| Compound | Symmetry | System | Method | Calculated widest gap near the Fermi level [eV] | Calculated gap between filled and empty levels [eV] | experimental value |
|---|---|---|---|---|---|---|
| chalcopyrite MgSiP2 | - | zinc dopant on a magnesium site, on 1 of 8 sublattice sites | DFT-HSE06 | 1.997 | 1.997 | undoped MgSiP2 (chalcopyrite, I-42d): band gap = 2.34 eV (UV-vis-NIR transmittance) |
| Ag2GeS3 | Cmc21, no. 36 | selenium dopant on a sulfur site (next to 1 Ge), on 1 of 24 sublattice sites | DD-RSH-CAM | 2.046 | 2.046 | undoped Ag2GeS3 (Cmc21): band gap = 2.04 eV (powder, UV-vis diffuse reflectance) |
| SrWO4 | C2/c, no. 15 | - | DFT-HSE06 | 5.961 | 5.961 | - |
| Cd8S7Se | Pmm2, no. 25 | manganese dopant on a cadmium site (site 2 of 6), on 1 of 16 sublattice sites | DFT-PBEsol | 0.598 | 0.598 | - |
| ZnTa2O6 | Imm2 | Cl substituting for O (site 2 of 3), 1 in 24 | DFT-HSE06 | 4.244 | 0.000 | undoped ZnTa2O6 (Pbcn): band gap = 4.36 eV |
| MnZn2O3 | Cc, no. 9 | neutral interstitial hydrogen, 36 atoms per supercell | DFT-HSE06 | 1.454 | 0.000 | - |
| In4Ga4P3As5 | Pm, no. 6 | carbon dopant on an arsenic site (site 3 of 5), on 1 of 10 sublattice sites | DFT-r2SCAN | 0.632 | 0.000 | - |
| Sr3SeF3 | R-3 | - | DFT-HSE06 | 2.375 | 1.359 | - |
| MgCdZn4S6 | P3m1 | - | vdW-DF2 | 1.725 | 1.725 | - |
| AlSCl | P21/m | - | B3LYP | 5.444 | 5.444 | - |
| Mg2AgInSe4 | I-42m, no. 121 | - | DFT-HSE06 | 2.225 | 2.225 | - |
| Ca5Ge3O11 | P-1 | - | GW (G0W0 from r2SCAN) | 5.745 | 5.745 | - |